| Formula | Symmetry | Case | Method | Remark | Volume [Å³/atom] | lab value |
|---|---|---|---|---|---|---|
| Hf5Nb3C8 | P4/mmm | +1.5% biaxial strain in the (100) plane | PBEsol | - | 12.0 | - |
| CsLiMoO4 | I-4 | - | PET-MAD-S 1.6 (machine-learned potential) | - | 20.3 | - |
| RuW7 | Im-3m | - | SevenNet-l3i5 (machine-learned potential) | - | 16.1 | - |
| B2 NaCl | Pm-3m | - | r2SCAN | - | 20.7 | NaCl (Fm-3m): volume = 21.99 Å³/atom (293 K, diffraction) |
| B2 ZnAu | Pm-3m | - | r2SCAN | - | 15.6 | volume = 16.23 Å³/atom (diffraction) |
| HfSi2 | P6/mmm | - | PBEsol | - | 16.0 | HfSi2 (Cmcm): volume = 16.23 Å³/atom (diffraction) |
| bcc Li | - | - | PBEsol | - | 20.1 | volume = 21.61 Å³/atom (293 K, diffraction) |
| wurtzite CdS | - | - | LDA | - | 24.4 | volume = 25.12 Å³/atom (diffraction) |
| ordered AlP0.375As0.625 | Amm2 | - | PBEsol | - | 22.0 | - |
| AuCo2AlO4 | C2/m | - | PBEsol | - | 10.3 | - |
| ordered CdS0.75Se0.25 | P3m1 | at 8 GPa | Stillinger-Weber (force field) | - | 22.7 | - |
| BaMnC2O6 | R-3c | - | PBE+U | - | 13.5 | - |
| W3NbC4 | P4/mmm | - | MACE-MPA-0 (machine-learned potential) | - | 10.8 | - |
| zinc-blende GaAs | F-43m | -2% biaxial strain in the (110) plane | Tersoff (force field) | - | 22.1 | unstrained GaAs (F-43m): volume = 22.59 Å³/atom (diffraction) |
| ScB3N4 | Pmm2 | - | LDA | - | 8.9 | - |
| Si6GeSn5 | P3m1 | -1% biaxial strain in the (0001) plane | PET-OMat-S+D3(BJ) (machine-learned potential) | - | 25.8 | - |
| fcc Fe | Fm-3m | - | PBE | not the ground state | 10.5 | volume = 11.58 Å³/atom (diffraction) |
| TlGaS2 | P-6m2 | - | r2SCAN+D3(BJ)-ATM+SOC | - | 24.6 | - |
| Mg2HfGeO6 | R3 | +2.25% biaxial strain in the (0001) plane | PBE | - | 11.2 | - |
| In7AlN8 | Pm | +0.5% biaxial strain in the (001) plane | PET-OMAD-S (machine-learned potential) | - | 14.9 | - |
| AuAgO8Br2 | R3m | - | PBE+D3(BJ) | - | 26.1 | - |
| tiemannite (HgSe) | - | - | PBE | - | 30.7 | volume = 28.07 Å³/atom (diffraction) |
| Os2CdZn4Ga | R-3m | - | PBE | - | 14.9 | - |
| ordered CdS0.25Se0.375Te0.375 | Pmm2 | - | SevenNet-0 (machine-learned potential) | - | 27.0 | - |
| ordered NbW0.5Mo0.5S4 | Pmm2 | -2% biaxial strain in the (010) plane | r2SCAN+D3(BJ) | - | 18.0 | - |
| Ba2BiTaO6 | Pmm2 | - | PBE | - | 18.3 | - |
| W2MoO9 | P4/mmm | at 5 GPa | PET-OMAD-S (machine-learned potential) | - | 13.4 | - |
| rock salt InN | Fm-3m | - | PBEsol | - | 12.6 | InN (P63mc): volume = 15.39 Å³/atom (diffraction) |
| VWN2 | Pmm2 | - | PET-MAD-S 1.6 (machine-learned potential) | - | 9.4 | - |
| ordered Sn0.5Ge0.5Se0.25S0.25Te0.5 | Pm | +1.5% biaxial strain in the (001) plane | LDA | - | 25.7 | - |
| ordered MgS0.5Te0.5 | P4/mmm | - | optB88-vdW | - | 22.9 | - |
| CoAgCu2 | P4/mmm | at 2.5 GPa | LDA | - | 11.9 | - |